r²SCAN run on HfVCrC (#129) finished: largest atomic magnetic moment = 1.92 μB, spontaneous magnetization = 0.00 T, modulus of the electron spin polarization P(EF) = 0.00 %
r²SCAN+U run on Mn3TiO6 (P31m) (remark: the magnetic order is undecided) finished: largest atomic magnetic moment = 4.26 μB, spontaneous magnetization = 0.18 T, energetic preference for ferromagnetism over the lowest-lying alternative ordering = -39 meV per magnetic atom
HSE06 run on beta-sodium ferrite finished: largest atomic magnetic moment = 3.74 μB, spontaneous magnetization = 0.00 T, energetic preference for ferromagnetism over the lowest-lying alternative ordering = -282 meV per magnetic atom; vs lab value: ordered moment 4.2 μB (β, for Fe, 290 K); NaFeO2 (R-3m): saturation moment per atom 1.25 μB (in a saturating field, pulsed-field magnetization to 25 T)
r²SCAN run on Mn₂Pd₂ZnGa (#123) finished: largest atomic magnetic moment = 3.95 μB, spontaneous magnetization = 0.00 T, modulus of the electron spin polarization P(EF) = 0.00 %, energetic preference for ferromagnetism over the lowest-lying alternative ordering = -51 meV per magnetic atom
r²SCAN run on PdGa₂O₃ (#2) (remark: the magnetic order is undecided) finished: largest atomic magnetic moment = 0.44 μB, spontaneous magnetization = 0.06 T, modulus of the electron spin polarization P(EF) = 59 %, energetic preference for ferromagnetism over the lowest-lying alternative ordering = 0.0 meV per magnetic atom
r²SCAN run on HfFeB₂ (#62) finished: largest atomic magnetic moment = 1.54 μB, spontaneous magnetization = 0.00 T, modulus of the electron spin polarization P(EF) = 0.00 %, energetic preference for ferromagnetism over the lowest-lying alternative ordering = -80 meV per magnetic atom
r²SCAN run on Sn₂C (#156) (remark: the magnetic order is undecided) finished: largest atomic magnetic moment = 0.20 μB, spontaneous magnetization = 0.01 T, modulus of the electron spin polarization P(EF) = 2 %
r²SCAN+U run on manganous oxide (#194) finished: largest atomic magnetic moment = 4.23 μB, spontaneous magnetization = 0.00 T, energetic preference for ferromagnetism over the lowest-lying alternative ordering = -99 meV per magnetic atom; vs lab value: MnO (Fm-3m): ordered moment 4.79 μB (for Mn)